Within r2SCAN, a two-dimensional structure of orthorhombic MoReS4 [Pmmn] (1-layer) is found to have an electron work function of 4.6 eV.
Within SevenNet-0 (machine-learned potential), CoFe [Cmmm] (remark: doubtful: it relaxed to a cell whose proportions differ from the given one's by over 8%) is found to have a cell volume per atom of 11 A^3/atom. As measured, CoFe (Pm-3m) has a volume of 11.66 Å³/atom (diffraction).
Within LDA, Ti_In (site 2 of 6) in triclinic AlAs7In6 [P1] (1-in-12 replacement) (remark: doubtful: the moment doesn't fit the electron count, so bands are partly filled on this k-mesh) is found to have a cell spin magnetic moment of 0.889 μB and a maximum local spin moment of 0.888 μB.
Within r2SCAN, hexagonal GeSb2Te4(10-11) (3.7 Å thick film) is found to have an electron work function of 5.0 eV.
Within PBE, monoclinic Al4Ir3 [C2/m] is found to have a cell volume per atom of 17 A^3/atom.
Within LDA, rhombohedral CoNiO6Zr2 [R3] (remark: doubtful: it includes the strain energy of another functional's geometry) is found to have a formation enthalpy of -2.5 eV atom⁻¹.
Within PET-OMat-S (machine-learned potential), α-Fe(001) (11.2 Å thick film) is found to have a γ_surf of 2.7 J/m². Experiment gives Fe (bcc, Im-3m) a mean surface energy of 2.1 J/m².
Within MACE-MPA-0 (machine-learned potential), hexagonal GeZr(10-10) [P63/mmc] (9.9 Å thick film) is found to have a γ_surf of 1.1 J/m².
AsIn was studied in PBEsol, where its cell volume per atom equals 28 A^3/atom. Experimentally, it has a volume of 27.79 Å³/atom (diffraction).
Within PBEsol, baddeleyite-type NOTa(001) (5.1 Å thick film) is found to have an E_vac − E_VBM of 6.9 eV.
Within PBE, Va_Zn^{×} in rhombohedral ordered Mg0.5Zn0.5O [R-3m] (32-atom simulation cell) is found to have a mean outward displacement of first-shell atoms from the defect site of 0.109 angstrom and a max. displacement of host atoms of 0.136 angstrom.
rhombohedral CGeSi2(11-20) [R3m] (3.5 Å thick film) was studied in PBE, where its E_vac − E_CBM equals 4.2 eV.
Within r2SCAN, L21 Fe2SnV (remark: not the ground state; doubtful) is found to have an average DOS within approximately ±0.4 eV of the Fermi level of 0.843 states/eV per atom, a spin polarization ratio near the Fermi energy of -37.57 % and a maximum local spin moment of 2.104 μB.
scheelite-type O4PbW(001) (6.0 Å thick film) was studied in MS2 (remark: doubtful: it includes the strain energy of another functional's geometry), where its γ_surf equals 0.4 J/m².
rhombohedral Bi3Se4 [R-3m] was studied in PBE+D3(BJ), where its formation enthalpy equals -0.3 eV atom⁻¹. As measured, Bi3Se4 (R-3m) has a formation enthalpy of -204.5 kJ/mol (powder, 298 K, EMF of concentration cells).
Within PBEsol, rhombohedral AlO3Sc(11-20) [R3c] (7.6 Å thick film) is found to have an E_vac − E_CBM of 2.9 eV.